First-principles data

1. calcite CaCO3 (R-3c), at 2 GPa: MACE-MPA-0 (machine-learned potential) atomic volume 12 Å³ per atom [measured: CaCO3 (R-3c) at ambient pressure: volume 12.26 Å³/atom (diffraction)]
2. Y3C2Br (#164), -1.5% biaxial strain parallel to (0001): DFT (LDA) atomic volume 18 Å³ per atom
3. Co4GeSi3 (#146): DFT-PBE atomic volume 11 Å³ per atom
4. rock-salt lead(II) selenide: DFT-PBE atomic volume 30 Å³ per atom [measured: volume 28.45 Å³/atom (120 K, diffraction)]
5. Y2TaNbO8 (P2), at 12 GPa: MACE-MPA-0+D3(BJ) (machine-learned potential) atomic volume 12 Å³ per atom
6. NaCuO (P4/mmm): DFT-PBEsol atomic volume 14 Å³ per atom [measured: NaCuO (I4/m): volume 15.31 Å³/atom (diffraction)]
7. α-molybdenum disilicide (#139), uniaxial [001] strain of +2.4%: DFT-PBE atomic volume 14 Å³ per atom [measured: unstrained MoSi2 (I4/mmm): volume 13.42 Å³/atom (diffraction)]
8. Sn2Ir (#225): PW91 atomic volume 22 Å³ per atom [measured: volume 21.22 Å³/atom (diffraction)]
9. ZnTiPt2 (Fm-3m): DFT-PBE atomic volume 15 Å³ per atom
10. Sc2AlGaO6 (Cm), at 8 GPa: DFT-PBEsol atomic volume 10 Å³ per atom
11. příbramite (copper antimony diselenide) (#62), -1.2% biaxial strain parallel to (010): DFT-PBE atomic volume 24 Å³ per atom
12. ZnPt3O6 (#65): rSCAN atomic volume 11 Å³ per atom
13. AlInYN3 (#12): DFT-PBEsol atomic volume 12 Å³ per atom
14. SiSn (Cm): DFT-PBEsol atomic volume 27 Å³ per atom
15. MoVS3Te (P3m1), +2.4% biaxial strain in the (0001) plane: PBE+D3(BJ) atomic volume 19 Å³ per atom
16. Cu2ZnSnS4 (I-42m): PET-OMat-S (machine-learned potential) atomic volume 20 Å³ per atom [measured: Cu2ZnSnS4 (I-4): volume 20.02 Å³/atom (293 K, diffraction)]
17. In3BiPAs3 (#38): PET-MAD-S 1.6 (machine-learned potential) atomic volume 30 Å³ per atom
18. HgCd5Se3Te3 (#8), uniaxial [100] strain of -0.5%: CHGNet 0.3.0 (machine-learned potential) atomic volume 33 Å³ per atom
19. Ni4PtFe3 (#166), +2.25% biaxial strain parallel to (0001): MACE-MPA-0 (machine-learned potential) atomic volume 12 Å³ per atom
20. Cd4HgSe2Te3 (Imm2): DFT-PBEsol atomic volume 32 Å³ per atom
21. Fe4C (#221): DFT-r2SCAN (remark: doubtful) atomic volume 11 Å³ per atom
22. ZrHf3O8 (#215): DFT-PBE atomic volume 11 Å³ per atom
23. Cs6OCl4 (#167): DFT-PBEsol atomic volume 37 Å³ per atom [measured: volume 38.18 Å³/atom (diffraction)]
24. AlCu6Ir (#166), -1% biaxial strain parallel to (0001): MACE-MPA-0 (machine-learned potential) atomic volume 12 Å³ per atom